First-principles data

Task: estimate the revPBE result for TlAgTe2 in I-4m2, no. 119.
Answer: atomic volume 31.5 Å^3/atom
When it is measured, the volume is 29.23 Å³/atom (diffraction).

Q: What does OFR2 give for Cr2GaC in P63/mmc, no. 194?
A: The atomic volume is 10.8 Å^3/atom.

Q: What does revPBE+D3 give for LiF?
A: The formation energy per atom is -3.00 eV per atom.
As measured, it has a formation enthalpy of -146.3 kcal/mol (rock-salt).

Task: estimate the r²SCAN0 result for ReB4 in P63/mmc.
Answer: elastic stiffness c33 1133 GPa, elastic stiffness c44 220 GPa and elastic stiffness c66 265 GPa

Q: What does LDA give for filled skutterudite LaRu4P12?
A: The atomic volume is 15.0 Å^3/atom.

Task: estimate the HSEsol result for tetragonal CsPb2Br5 in I4/mcm.
Answer: formation energy per atom -1.26 eV per atom

Q: What does SCAN give for Nd2Te3 in Pnma?
A: The unit-cell edge length a is 12.332 angstrom, the cell parameter along the b axis is 4.427 angstrom and the lattice parameter c is 12.024 angstrom.
As measured, it has a = 12.186, b = 4.387, c = 11.869 Å (153 K, diffraction, on the paper's own axes).

Task: estimate the BEEF-vdW result for apatite Ca5(PO4)3F.
Answer: isotropic shear modulus 40.0 GPa, tensile modulus (isotropic) 102 GPa, isotropic Poisson ratio ν 0.280, elastic stiffness c11 126 GPa, elastic stiffness c12 35.6 GPa and elastic stiffness c13 57.2 GPa
Measurements on it find a shear modulus of 46.4 GPa (fluorapatite, mineral, ultrasonic), a Young's modulus of 120 GPa (single crystal), a Poisson's ratio of 0.27 (fluorapatite, isotropic polycrystal average), a C11 of 143.4 GPa (fluorapatite, single crystal, 298 K, natural crystal, ultrasonic pulse superposition), a C12 of 44.5 GPa (fluorapatite, single crystal, 298 K, natural crystal, ultrasonic pulse superposition) and a C13 of 56 GPa (apatite).

Task: estimate the PBE+D3 result for C15 HfZn2.
Answer: spin contribution to the Hf magnetic moment 0.42 μB

Q: What does BEEF-vdW give for YCrO4 in I41/amd, no. 141?
A: The unit-cell edge length a is 7.201 angstrom and the lattice parameter c is 6.310 angstrom.
When it is measured, a = 7.089, c = 6.281 Å (zircon, 300 K, powder XRD).

Q: What does rVV10 give for 1T-ZrS2 in P-3m1, no. 164?
A: The atomic volume is 23.1 Å^3/atom.

Q: What does vdW-DF2 give for Ca12Al14O33 in I-4, no. 82?
A: The unit-cell edge length a is 12.206 angstrom and the lattice parameter c is 12.101 angstrom.